AuY in Pm$\bar{3}$m, on the lattice of YRh
functional: DFT (PBE)
density of states within about 0.2 eV of the Fermi level: 0.611 states/eV per atom
mean Fermi velocity: 6.255 10⁵ m/s

C54-titanium disilicide, -0.75% uniaxial strain along [010]
functional: DFT (PBEsol)
lattice constant a: 4.765 Å
lattice constant b: 8.120 Å
lattice constant c: 8.498 Å
density: 4.203 g/cm³
mean distance to the nearest neighbour: 2.522 Å
shortest distance from Ti to its first shell of neighbours: 2.534 Å
expt.: TiSi2 (Fddd): a = 4.8, b = 8.268, c = 8.552 Å (diffraction, on the paper's own axes); unstrained TiSi2 (Fddd): density = 4.043 g/cm³

rock salt barium monosulfide
functional: DFT (r2SCAN)
formation energy: -2.4 eV/atom
expt.: formation enthalpy = -440 kJ/mol (NaCl type (B1), 298 K)

gold dialuminide (AuAl$_{2}$) in Fm$\bar{3}$m, on the lattice of AuIn2
functional: RPBE
density of states within about 0.2 eV of the Fermi level: 0.372 states/eV per atom
mean Fermi velocity: 10.02 10⁵ m/s